Ba5Gd8Zn4O21 (I4/m): calculated and measured properties

Volume
- calculated, r2SCAN: 14.65 Å³/atom
- experiment: 14.70 Å³/atom (diffraction)